Calculated properties

formula; space group; system; measured; method; remark; result
Al1 As1 Ga1 Sb1; No. 25; -; -; vdW-DF2; -; lowest zone-center optical phonon frequency (negative if imaginary) 65.90 1/cm
Nb1 O4 V1; No. 119; -; -; PBE; doubtful: it includes the strain energy of another functional's geometry; ΔE (vs. P21/c phase) 38.19 meV/atom
rock-salt rubidium fluoride; -; -; band gap = 10.3 eV (rock salt, mostly low-temperature values); B3LYP; -; calculated min. direct gap 7.745 eV
Cd1 O2 Sn1; No. 129; P = 1.5 GPa; -; r2SCAN+rVV10; -; harmonic average of the effective mass of holes over crystal directions 0.601 mₑ
anatase TiO2; I41/amd; -; "TiO2 (phase not stated): Young's modulus = 289.4 GPa (single crystal); TiO2 (rutile, P42/mnm): longitudinal speed of sound = 9.262 km/s (single crystal, 298 K, Hill average from single-crystal constants, ultrasonic pulse); TiO2 (tetragonal): shear modulus = 113 GPa (polycrystal, 293 K), Poisson's ratio = 0.268 (polycrystal, 293 K)"; PBEsol; -; "Voigt–Reuss–Hill shear modulus 58.10 GPa; polycrystalline Young's modulus (Hill) 158.2 GPa; ΔE (vs. P3121 phase) -124.1 meV/atom; Poisson's ratio (Voigt–Reuss–Hill average) 0.361; aggregate compressional wave velocity V_P 8.285 km/s"
Mo (molybdenum); -; -; volume = 15.58 Å³/atom (diffraction); PBEsol; -; volume per atom 15.5 Å³ per atom
CdCl2 (cadmium(II) chloride); -; 2D sheet, isotropic in-plane strain of +2%; -; PBEsol; -; "E_strained − E_unstrained 4.167 meV/atom; avg. in-plane σ_2D (tension > 0) 0.768 N/m"
Ti3NbN4; R-3m; +4.5% biaxial strain in the (0001) plane, other dimensions held; -; PBEsol; -; "mean nearest-neighbour distance 2.179 Å; d_min(Nb–first shell) 2.230 Å; longest center-to-vertex distance in the Nb coordination polyhedron 2.236 Å"
Nb1 Si4 Ti1; No. 38; -; -; PBE; doubtful: it includes the strain energy of another functional's geometry; formation energy -0.48 eV/atom
Co2CrGa Heusler alloy; -; -; -; PBEsol; -; "C12 206.3 GPa; C44 152.9 GPa; largest atomic spin magnetic moment 1.450 μB; Poisson's ratio (Voigt–Reuss–Hill average) 0.336"
Cl1 Ni2 P1; No. 115; +1% equibiaxial strain in (001); -; PBE; -; calculated bandgap energy 0.00 eV
BN; -; sheet, +1.5% biaxial strain in its plane; -; r2SCAN; -; ionization energy 6.10 eV